Calculated properties

Q: What does HSE06 hybrid DFT give for thiospinel magnesium thiochromite (cell parameters taken from CdCr2S4)?
A: The net spin moment is 0.86 μB/atom.

Q: What does CHGNet 0.3.0 (machine-learned potential) give for CdSnO2 (I4mm) (remark: doubtful: it relaxed to a cell whose proportions differ from the given one's by over 8%)?
A: The average volume per atom is 22.6 Å³ per atom.

Task: estimate the DFT (PBEsol) result for Mn2PtNi5 (Cmmm) (uniaxial strain ε = +1% along [100]).
Answer: density of states within about 0.2 eV of the Fermi energy 1.057 states/eV per atom, near-EF spin polarization 11.03 %, largest atomic spin magnetic moment 3.171 μ_B, E(ε) − E(0) 0.594 meV atom⁻¹ and uniaxial stress (+ tensile, − compressive) 1.756 GPa

Q: What does r2SCAN+D4 give for AuSO3 (P2_1/m)?
A: The CBM effective mass is 0.60 m_0.

As measured, unstrained MgSiN2 (Pna21) has a bulk modulus of 184 GPa (powder).
Task: estimate the PBE+D3(BJ) result for MgSiN2 (magnesium silicon nitride) (R3m) (cell parameters taken from MgGeN2).
Answer: bulk elastic modulus 89 GPa

In experiments on Th2Ag (I4/mcm), the volume is 28.06 Å³/atom (diffraction).
Q: What does SevenNet-0 (machine-learned potential) give for Th2Ag (I4/mcm)?
A: The average volume per atom is 28.3 Å³ per atom.

Task: estimate the DFT (PBE) result for BaPbHf2O6 (P4/mmm) (-2.4% equibiaxial strain in (001)) (remark: doubtful).
Answer: directionally averaged hole effective mass (harmonic mean) 0.537 m_0

Task: estimate the DFT (PBEsol) result for Sr2NiCoO6 (P4/mmm) (-1.2% biaxial strain in the (100) plane).
Answer: average volume per atom 10.7 Å³ per atom

Q: What does DFT (PBEsol) give for Be4La2YScO10 (P1)?
A: The theoretical bandgap is 4.23 eV.

Q: What does DFT (PBEsol) give for hexagonal Rb3Sb (P63/mmc)?
A: The lowest optical phonon frequency at Γ (imaginary shown as negative) is 30.16 cm⁻¹.

Q: What does TPSS give for Ti3Mo3C4Si2 (P3m1)?
A: The density of states within about 0.4 eV of the Fermi energy is 0.486 states/eV per atom.

Task: estimate the DFT (PBE) result for KBiZr2O6 (Pmm2) (pressure: 10 GPa).
Answer: average volume per atom 13.8 Å³ per atom

Task: estimate the DFT (PBE) result for Pb2ZrTiO6 (Amm2) (-2.25% biaxial strain in the (001) plane).
Answer: a-axis length 3.923 Å, lattice constant b 7.826 Å, crystallographic density Dx 7.237 g/cm³, mean nearest-neighbour (NN) spacing 2.027 Å, minimum distance from Pb to its nearest neighbors 2.453 Å and longest Pb bond length in the first coordination shell 3.009 Å

Q: What does PET-MAD-S 1.6 (machine-learned potential) give for NaAs (P4/mmm)?
A: The average volume per atom is 20.0 Å³ per atom.

Q: What does r2SCAN meta-GGA give for InB5P6 (Amm2)?
A: The density of states within about 0.4 eV of the Fermi energy is 0.090 states/eV per atom.

Task: estimate the PET-OMat-S (machine-learned potential) result for Pb2SnS2Te (Imm2).
Answer: enthalpy of formation -0.42 eV/atom

Q: What does SevenNet-l3i5 (machine-learned potential) give for TiTa2W2Cr (C2/m)?
A: The isotropic shear modulus μ (Hill approximation) is 57.42 GPa and the E_VRH is 158.8 GPa.

Q: What does DFT-LDA give for Sn2GeSi (Pmm2) (+2% equibiaxial strain in (001))?
A: The average volume per atom is 27.5 Å³ per atom.

Task: estimate the DFT (PBEsol) result for Pb3Au2O5F2 (I4/mmm).
Answer: crystallographic density Dx 10.21 g/cm³, mean nearest-neighbour (NN) spacing 2.274 Å, a-axis length 4.138 Å, cell parameter along the c axis 21.53 Å and mean bond length between the Au site and its 6 nearest neighbours 2.125 Å

Task: estimate the DFT (PBEsol) result for KLiAu2 (P4/mmm) (pressure: 2 GPa).
Answer: average volume per atom 19.0 Å³ per atom

Task: estimate the mBJ result for InGaO3 (C2/m) (remark: doubtful).
Answer: directionally averaged hole effective mass (harmonic mean) 2.518 m_0

Task: estimate the DFT-LDA result for In3AlPAs3 (R3m) (+0.75% equibiaxial strain in (0001)) (remark: doubtful: the gap is so narrow that the bands may be inverted).
Answer: directionally averaged hole effective mass (harmonic mean) 0.056 m_0

Q: What does PBE+D3(BJ) give for HfSSe (P3m1)?
A: The C33 is 44.69 GPa and the C44 is 12.77 GPa.

Q: What does DFT-LDA give for Hg4ZnTe5 (I-4m2) (+2.25% equibiaxial strain in (110))?
A: The average volume per atom is 32.7 Å³ per atom.